Computed values

CsPbSiO3F (space group P-6m2) / LAK / electron effective mass 1.02 electron masses
As5GaIn5N (space group Cm), pressurized to 6 GPa / PET-OMat-S (machine-learned potential) / volume 24 Å³ per atom
C4H3F2N (space group Pbca), pressurized to 1 GPa / LDA / volume 9 Å³ per atom; vs experiment: C4H3F2N (Pbca) at ambient pressure: volume 10.40 Å³/atom (120 K, diffraction)
AgAu7CoSn3 (space group Imm2) / GGA-PBEsol / formation energy 0.0 eV per atom